cubic Ge$_{3}$N$_{4}$ (space group I-43d) was studied in DFT-PBEsol, where its ⟨ε$_{∞}$⟩ equals 5.819, its isotropically averaged refractive index n(λ → ∞) equals 2.412 and its extraordinary minus ordinary refractive index equals 0.000. In experiments on Ge3N4 (Fd-3m), the refractive index is 2.4 (Brillouin scattering combined with laser ultrasonics).

tetragonal NaZnBN$_{2}$ (space group I-4m2) was studied in DFT-r2SCAN, where its ⟨ε$_{∞}$⟩ equals 3.621 and its isotropically averaged refractive index n(λ → ∞) equals 1.903.

Zn2HfO4 (space group Cmmm) was studied in r²SCAN+D3(BJ)-ATM, where its ⟨ε$_{∞}$⟩ equals 4.204 and its isotropically averaged refractive index n(λ → ∞) equals 2.050.

orthorhombic Ca$_{3}$CdO$_{4}$ (space group Cmmm) was studied in DFT (LDA), where its ⟨ε$_{∞}$⟩ equals 4.288 and its isotropically averaged refractive index n(λ → ∞) equals 2.071.

Within DFT-PBEsol, monoclinic CsVOBr$_{4}$ (space group C2) (remark: doubtful) is found to have a ⟨ε$_{∞}$⟩ of 4.495 and an isotropically averaged refractive index n(λ → ∞) of 2.120.

Within r²SCAN+D3(BJ), monoclinic Cu$_{2}$SiS$_{3}$ (+1.5% (001) biaxial strain) is found to have a ⟨ε$_{∞}$⟩ of 7.813 and an isotropically averaged refractive index n(λ → ∞) of 2.795.

rhombohedral SbInS$_{3}$ (space group R3c) was studied in DFT-r2SCAN, where its ⟨ε$_{∞}$⟩ equals 8.623 and its isotropically averaged refractive index n(λ → ∞) equals 2.937.

Within DFT-r2SCAN, orthorhombic AgGeNO (space group Pmc2$_{1}$) is found to have a ⟨ε$_{∞}$⟩ of 5.029 and an isotropically averaged refractive index n(λ → ∞) of 2.243.

Within HLE16, trigonal Rb$_{2}$KI$_{3}$ (space group P-3m1) is found to have a ⟨ε$_{∞}$⟩ of 2.215, an isotropically averaged refractive index n(λ → ∞) of 1.488 and an extraordinary minus ordinary refractive index of 0.002.

monoclinic Mg3AsClI2 (space group Pm) was studied in DFT-r2SCAN, where its ⟨ε$_{∞}$⟩ equals 3.885 and its isotropically averaged refractive index n(λ → ∞) equals 1.971.

tetragonal Lu$_{2}$NbPO$_{8}$ (space group P-42m) was studied in DFT-r2SCAN, where its ⟨ε$_{∞}$⟩ equals 4.124, its isotropically averaged refractive index n(λ → ∞) equals 2.031 and its extraordinary minus ordinary refractive index equals 0.093.

tetragonal Cs$_{3}$RbCa$_{4}$As$_{2}$Sb$_{2}$ (space group I4mm) was studied in DFT-PBEsol, where its ⟨ε$_{∞}$⟩ equals 6.335 and its isotropically averaged refractive index n(λ → ∞) equals 2.517.

orthorhombic Bi$_{2}$GeO$_{5}$ (space group Cmc2$_{1}$) was studied in DFT-PBEsol, where its ⟨ε$_{∞}$⟩ equals 5.433 and its isotropically averaged refractive index n(λ → ∞) equals 2.331.

Within DFT-r2SCAN, InGa2Al2N5 (space group Cm) is found to have a ⟨ε$_{∞}$⟩ of 5.273 and an isotropically averaged refractive index n(λ → ∞) of 2.296.

orthorhombic CaTa$_{2}$O$_{6}$ (space group Imm2) was studied in r²SCAN+D3(BJ), where its ⟨ε$_{∞}$⟩ equals 4.848 and its isotropically averaged refractive index n(λ → ∞) equals 2.202.

rhombohedral CsCl$_{3}$ (space group R-3m) was studied in DFT-r2SCAN, where its ⟨ε$_{∞}$⟩ equals 3.153, its isotropically averaged refractive index n(λ → ∞) equals 1.776 and its extraordinary minus ordinary refractive index equals 0.617.